First-principles data

At the PBE+D3(BJ) level, TiHfS2Se2 (space group P3m1) shows a mean atomic volume of 21 A^3/atom. According to SevenNet-l3i5 (machine-learned potential), Li3Al2Bi2 (space group C2/m) (+1% biaxial strain in the (010) plane) (remark: doubtful: it relaxed to a cell whose proportions differ from the given one's by over 8%) has a mean atomic volume of 25 A^3/atom. According to r2SCAN, B1 caesium fluoride has a mean atomic volume of 27 A^3/atom. In the lab, CsF (Fm-3m) shows a volume of 27.11 Å³/atom (diffraction). At the SevenNet-0 (machine-learned potential) level, RuCoNiSi6 (space group I4mm) shows a mean atomic volume of 14 A^3/atom. At the r2SCAN level, stannic sulfide (space group I-42d) (biaxial ε∥ = +2.4%, (001) plane) shows a mean atomic volume of 29 A^3/atom. According to PBEsol, CdSnPbCl6 (space group P312) has a mean atomic volume of 28 A^3/atom. According to PBEsol, LaAu2Si2 (space group I4/mmm) (-0.5% biaxial strain in the (001) plane) has a mean atomic volume of 19 A^3/atom. Experiment gives unstrained LaAu2Si2 (I4/mmm) a volume of 19.15 Å³/atom (diffraction). At the PBE level, orthorhombic BeSiN2 (space group Pna21) shows a mean atomic volume of 8 A^3/atom. In the lab, it shows a volume of 8.36 Å³/atom (diffraction). At the LDA level, ordered Mg0.5Zn0.5Se (space group P3m1) (25% unlike-species pairs, P3m1 ordering) shows a mean atomic volume of 23 A^3/atom. At the r2SCAN level, ZrTi2Mo3N6 (space group P3m1) shows a mean atomic volume of 10 A^3/atom. According to rigid-ion Morse (force field), alpha-aluminium oxide (P = 15 GPa) has a mean atomic volume of 8 A^3/atom. When Al2O3 (R-3c) at ambient pressure is measured, the volume is 8.47 Å³/atom (diffraction). At the PET-OMat-S (machine-learned potential) level, ordered PbZnS1.5Se0.5 (space group P3m1) shows a mean atomic volume of 28 A^3/atom. At the PBEsol level, TiIrSi2 (space group P21/m) (biaxial ε∥ = +2%, (001) plane) shows a mean atomic volume of 14 A^3/atom. At the SevenNet-l3i5 (machine-learned potential) level, RuCo3 (space group R-3m) (-2% biaxial strain in the (0001) plane) shows a mean atomic volume of 12 A^3/atom. According to PET-OMAD-S (machine-learned potential), Ta2NbMoC4 (space group Cm) (biaxial ε∥ = +2.4%, (001) plane) has a mean atomic volume of 11 A^3/atom. At the r2SCAN level, ordered Hf0.125Ti0.875N (space group P2/m) (biaxial ε∥ = -1.5%, (100) plane) shows a mean atomic volume of 10 A^3/atom. At the PBEsol level, BaAl4 (space group I4/mmm) (ε_[001] = -1.5%, uniaxial) shows a mean atomic volume of 23 A^3/atom. According to rVV10, Ti3NbO8 (space group P2/m) (biaxial ε∥ = +1.5%, (100) plane) has a mean atomic volume of 11 A^3/atom. At the CHGNet 0.3.0+D3(BJ) (machine-learned potential) level, orthorhombic tritantalum pentanitride (biaxial ε∥ = -3.6%, (001) plane) shows a mean atomic volume of 12 A^3/atom. In experiments on unstrained Ta3N5 (Cmcm), the volume is 12.82 Å³/atom (diffraction). At the PET-OMAD-S (machine-learned potential) level, Cs2Ni3P2I2 (space group Fmm2) (biaxial ε∥ = +1%, (100) plane) shows a mean atomic volume of 29 A^3/atom. According to PBE, Cr3Ru3AsP2 (space group Amm2) has a mean atomic volume of 14 A^3/atom. According to r2SCAN, BaSnHf2O6 (space group P4/mmm) has a mean atomic volume of 14 A^3/atom. According to GFN1-xTB (tight binding), ZrTi6N7 (space group C2/m) (biaxial ε∥ = +1.5%, (001) plane) has a mean atomic volume of 9 A^3/atom. According to PET-OMAD-S (machine-learned potential), YAl2GaN4 (space group Cmmm) (+3% biaxial strain in the (010) plane) has a mean atomic volume of 11 A^3/atom. According to PBE, Ba2SrNi6P6 (space group Immm) has a mean atomic volume of 18 A^3/atom. At the PET-OMAD-S (machine-learned potential) level, Pb2CGe (space group P3m1) (P = 8 GPa) shows a mean atomic volume of 21 A^3/atom. According to PBE, LiAl5S8 (space group F-43m) has a mean atomic volume of 18 A^3/atom. At the optB88-vdW level, MoSTe (space group R3m) (ε_[1-100] = +2%, uniaxial) shows a mean atomic volume of 22 A^3/atom. At the PBEsol level, TaW2Mo2C5 (space group P3m1) (7% unlike-species pairs, P3m1 ordering) shows a mean atomic volume of 10 A^3/atom. At the r2SCAN+rVV10 level, ordered Sn0.5Ge0.5O (space group P4/nmm) (biaxial ε∥ = +3%, (001) plane) shows a mean atomic volume of 16 A^3/atom. At the PBE level, Ga3Ge (space group Pm-3m) shows a mean atomic volume of 19 A^3/atom. According to PBE, ordered CoPtSi0.5Ge0.5 (space group P-6m2) (remark: doubtful) has a mean atomic volume of 14 A^3/atom.